Crystal & Space group & Functional & Result & observed \\
\hline
tetragonal TiFePdSi2 & I-4m2, tetragonal & PET-OMat-S (machine-learned potential) & Voigt–Reuss–Hill shear modulus 57.59 GPa; Young's modulus (Voigt–Reuss–Hill average) 154.6 GPa; second-order elastic constant C11 204.8 GPa; second-order elastic constant C12 145.7 GPa; second-order elastic constant C13 119.9 GPa; second-order elastic constant C33 293.2 GPa & - \\
trigonal GaAl2As3 & P3m1, trigonal & PBE+D4 & Voigt–Reuss–Hill shear modulus 41.79 GPa; Young's modulus (Voigt–Reuss–Hill average) 105.0 GPa & - \\
cubic MoGa7 & Fm-3m, cubic & PET-OMat-S (machine-learned potential) & Voigt–Reuss–Hill shear modulus 7.13 GPa; Young's modulus (Voigt–Reuss–Hill average) 20.83 GPa; second-order elastic constant C11 120.5 GPa; second-order elastic constant C12 71.38 GPa; second-order elastic constant C44 2.03 GPa; ν_VRH 0.460 & - \\
Al4PAs3 & Cm & SevenNet-l3i5 (machine-learned potential) & Voigt–Reuss–Hill shear modulus 32.98 GPa; Young's modulus (Voigt–Reuss–Hill average) 85.74 GPa; ν_VRH 0.300; estimated Vickers hardness (empirical correlation) 4.980 GPa; longitudinal sound velocity v_l (polycrystalline) 5.894 km s⁻¹; transverse wave speed c_T in a polycrystalline solid 3.151 km s⁻¹ & - \\
tetragonal W4VN5 & I4/m, tetragonal & SevenNet-l3i5 (machine-learned potential) & Voigt–Reuss–Hill shear modulus 49.09 GPa; Young's modulus (Voigt–Reuss–Hill average) 139.4 GPa; second-order elastic constant C11 374.2 GPa; second-order elastic constant C12 202.8 GPa; second-order elastic constant C13 263.2 GPa; second-order elastic constant C33 466.0 GPa & - \\
B1 lead(II) telluride & - & PET-OMat-S (machine-learned potential) & Voigt–Reuss–Hill shear modulus 17.68 GPa; Young's modulus (Voigt–Reuss–Hill average) 45.80 GPa; second-order elastic constant C11 90.25 GPa; second-order elastic constant C12 10.86 GPa; second-order elastic constant C44 9.57 GPa; ν_VRH 0.295 & shear modulus 21.1 GPa (rock salt, ultrasonic sound velocity), Young's modulus 56.9 GPa, C11 108 GPa (NaCl structure, single crystal, 298 K, ultrasonic), C12 7.7 GPa (altaite, 298 K), C44 14.9 GPa (at 10 K), Poisson's ratio 0.26 \\
tetragonal Hg2SeS & P-4m2, tetragonal & PBEsol & Voigt–Reuss–Hill shear modulus 14.47 GPa; Young's modulus (Voigt–Reuss–Hill average) 39.94 GPa; second-order elastic constant C11 81.63 GPa; second-order elastic constant C12 34.51 GPa; second-order elastic constant C13 50.16 GPa; second-order elastic constant C33 66.07 GPa & - \\
trigonal Mg3Se2Te & P-3m1, trigonal & PBEsol & Voigt–Reuss–Hill shear modulus 39.51 GPa; Young's modulus (Voigt–Reuss–Hill average) 97.03 GPa; second-order elastic constant C11 111.3 GPa; second-order elastic constant C12 32.86 GPa; second-order elastic constant C13 34.27 GPa & - \\
tetragonal In2PSb & P-4m2, tetragonal & r2SCAN & Voigt–Reuss–Hill shear modulus 26.60 GPa; Young's modulus (Voigt–Reuss–Hill average) 68.43 GPa; second-order elastic constant C11 95.83 GPa; second-order elastic constant C12 23.58 GPa; second-order elastic constant C13 40.99 GPa; second-order elastic constant C33 77.66 GPa & - \\
In5Sb2As3 & C2 & PET-OMat-S+D3(BJ) (machine-learned potential) & Voigt–Reuss–Hill shear modulus 22.17 GPa; Young's modulus (Voigt–Reuss–Hill average) 57.73 GPa; ν_VRH 0.302; estimated Vickers hardness (empirical correlation) 3.348 GPa; longitudinal sound velocity v_l (polycrystalline) 3.742 km s⁻¹; transverse wave speed c_T in a polycrystalline solid 1.994 km s⁻¹ & - \\
tetragonal Co6PtNi & P4/mmm, tetragonal & SevenNet-0 (machine-learned potential) & Voigt–Reuss–Hill shear modulus 63.24 GPa; Young's modulus (Voigt–Reuss–Hill average) 171.8 GPa; second-order elastic constant C11 259.6 GPa; second-order elastic constant C12 189.9 GPa; second-order elastic constant C13 170.2 GPa; second-order elastic constant C33 239.3 GPa & - \\
tetragonal Mn3Zn2Ga & P4/mmm, tetragonal & PET-OMat-S (machine-learned potential) & Voigt–Reuss–Hill shear modulus 66.14 GPa; Young's modulus (Voigt–Reuss–Hill average) 161.6 GPa; second-order elastic constant C11 179.9 GPa; second-order elastic constant C12 53.00 GPa; second-order elastic constant C13 67.92 GPa; second-order elastic constant C33 136.4 GPa & - \\
orthorhombic Ti2CdSi & Imma, orthorhombic & PET-OMAD-S (machine-learned potential) & Voigt–Reuss–Hill shear modulus 53.31 GPa; Young's modulus (Voigt–Reuss–Hill average) 139.2 GPa; ω_max(Γ) of the simulation cell 338.6 cm-1; total energy with respect to the Pmmm-ordered phase -2.542 meV per atom & - \\
cubic MgSc2N2F2 & F-43m, cubic & SevenNet-0 (machine-learned potential) & Voigt–Reuss–Hill shear modulus 29.99 GPa; Young's modulus (Voigt–Reuss–Hill average) 81.52 GPa; second-order elastic constant C11 126.2 GPa; second-order elastic constant C12 81.58 GPa; second-order elastic constant C44 36.58 GPa; ν_VRH 0.359 & - \\
hexagonal Ni4InGe & P-6m2, hexagonal & PET-OMat-S (machine-learned potential) & Voigt–Reuss–Hill shear modulus 32.14 GPa; Young's modulus (Voigt–Reuss–Hill average) 90.28 GPa; second-order elastic constant C11 232.6 GPa; second-order elastic constant C12 179.2 GPa; second-order elastic constant C13 79.34 GPa; second-order elastic constant C33 281.1 GPa & - \\
tetragonal La2FeAlO6 & P4/mmm, tetragonal & PET-OMat-S (machine-learned potential) & Voigt–Reuss–Hill shear modulus 108.9 GPa; Young's modulus (Voigt–Reuss–Hill average) 254.3 GPa; second-order elastic constant C11 253.6 GPa; second-order elastic constant C12 64.94 GPa; second-order elastic constant C13 60.42 GPa; second-order elastic constant C33 270.2 GPa & - \\